First-principles data

compound & symmetry & lab value & theory & remark & result \\
\hline
SrZrTeO$_6$ & P312, no. 149 & - & r2SCAN & - & r2SCAN-BTE κ$_l$ ∥ a at 300 K 6.05 W/m·K; lattice thermal cond. κ$_{latt}$ ∥ b (T = 300 K, r2SCAN, Boltzmann eq.) 6.05 W/m·K; lattice thermal conductivity along the c axis at 300 K (BTE, r2SCAN) 3.43 W/m·K; mean free path above which phonons carry half of the heat at 300 K (Boltzmann transport, r²SCAN) 24.4 nm; κ$_L$ (avg., isotopically pure, 300 K, r2SCAN-BTE) 5.23 W/m·K; four-phonon (4ph) share of scattering among the phonons responsible for heat transport at 300 K from the Peierls–Boltzmann equation in r2SCAN 5.6 % \\
Sr$_3$Ag$_2$O$_5$ & Immm, no. 71 & - & r2SCAN & without scattering by electrons or spins & r2SCAN-BTE κ$_l$ ∥ a at 300 K 2.95 W/m·K; lattice thermal cond. κ$_{latt}$ ∥ b (T = 300 K, r2SCAN, Boltzmann eq.) 4.61 W/m·K; lattice thermal conductivity along the c axis at 300 K (BTE, r2SCAN) 3.40 W/m·K; κ$_L$ (avg., isotopically pure, 300 K, r2SCAN-BTE) 3.66 W/m·K; max. principal κ$_L$ (300 K, BTE, r2SCAN) 4.61 W/m·K \\
Al2CS & I-42d & - & r2SCAN & - & r2SCAN-BTE κ$_l$ ∥ a at 300 K 62.12 W/m·K; lattice thermal cond. κ$_{latt}$ ∥ b (T = 300 K, r2SCAN, Boltzmann eq.) 62.12 W/m·K; lattice thermal conductivity along the c axis at 300 K (BTE, r2SCAN) 69.40 W/m·K; mean free path above which phonons carry half of the heat at 300 K (Boltzmann transport, r²SCAN) 130.1 nm; κ$_L$ (avg., isotopically pure, 300 K, r2SCAN-BTE) 65.73 W/m·K; four-phonon (4ph) share of scattering among the phonons responsible for heat transport at 300 K from the Peierls–Boltzmann equation in r2SCAN 5.4 % \\
AgMg$_2$GaS$_4$ & I$\bar{4}$2m, no. 121 & - & r2SCAN+rVV10 & - & r2SCAN-BTE κ$_l$ ∥ a at 300 K 3.63 W/m·K; lattice thermal cond. κ$_{latt}$ ∥ b (T = 300 K, r2SCAN, Boltzmann eq.) 3.63 W/m·K; lattice thermal conductivity along the c axis at 300 K (BTE, r2SCAN) 2.96 W/m·K; mean free path above which phonons carry half of the heat at 300 K (Boltzmann transport, r²SCAN) 35.5 nm; κ$_L$ (avg., isotopically pure, 300 K, r2SCAN-BTE) 3.44 W/m·K; four-phonon (4ph) share of scattering among the phonons responsible for heat transport at 300 K from the Peierls–Boltzmann equation in r2SCAN 23.0 % \\
holmium orthoferrite (HoFeO$_3$) & - & - & r2SCAN & without scattering by spins & r2SCAN-BTE κ$_l$ ∥ a at 300 K 4.89 W/m·K; lattice thermal cond. κ$_{latt}$ ∥ b (T = 300 K, r2SCAN, Boltzmann eq.) 4.70 W/m·K; lattice thermal conductivity along the c axis at 300 K (BTE, r2SCAN) 5.07 W/m·K; κ$_L$ (avg., isotopically pure, 300 K, r2SCAN-BTE) 4.91 W/m·K; max. principal κ$_L$ (300 K, BTE, r2SCAN) 5.07 W/m·K \\
barium arsenate (Ba$_3$(AsO$_4$)$_2$) & R$\bar{3}$m, no. 166 & - & r2SCAN & - & r2SCAN-BTE κ$_l$ ∥ a at 300 K 1.37 W/m·K; lattice thermal cond. κ$_{latt}$ ∥ b (T = 300 K, r2SCAN, Boltzmann eq.) 1.37 W/m·K; lattice thermal conductivity along the c axis at 300 K (BTE, r2SCAN) 1.71 W/m·K; mean free path above which phonons carry half of the heat at 300 K (Boltzmann transport, r²SCAN) 10.3 nm; κ$_L$ (avg., isotopically pure, 300 K, r2SCAN-BTE) 1.48 W/m·K; four-phonon (4ph) share of scattering among the phonons responsible for heat transport at 300 K from the Peierls–Boltzmann equation in r2SCAN 21.7 % \\
Zn2Sn2AsP3 & C2 & ZnSnP1.5As0.5 (alloy, I-42d): thermal conductivity 2.2 W/(m K) (300 K, flash thermal diffusivity) & r2SCAN & - & r2SCAN-BTE κ$_l$ ∥ a at 300 K 26.08 W/m·K; lattice thermal cond. κ$_{latt}$ ∥ b (T = 300 K, r2SCAN, Boltzmann eq.) 24.44 W/m·K; lattice thermal conductivity along the c axis at 300 K (BTE, r2SCAN) 25.60 W/m·K; mean free path above which phonons carry half of the heat at 300 K (Boltzmann transport, r²SCAN) 502.6 nm; κ$_L$ (avg., isotopically pure, 300 K, r2SCAN-BTE) 27.13 W/m·K; four-phonon (4ph) share of scattering among the phonons responsible for heat transport at 300 K from the Peierls–Boltzmann equation in r2SCAN 10.0 % \\
YbZn2P2 & P-3m1 & - & r2SCAN & without scattering by electrons & r2SCAN-BTE κ$_l$ ∥ a at 300 K 6.83 W/m·K; lattice thermal cond. κ$_{latt}$ ∥ b (T = 300 K, r2SCAN, Boltzmann eq.) 6.83 W/m·K; lattice thermal conductivity along the c axis at 300 K (BTE, r2SCAN) 5.20 W/m·K; κ$_L$ (avg., isotopically pure, 300 K, r2SCAN-BTE) 6.51 W/m·K; max. principal κ$_L$ (300 K, BTE, r2SCAN) 6.83 W/m·K \\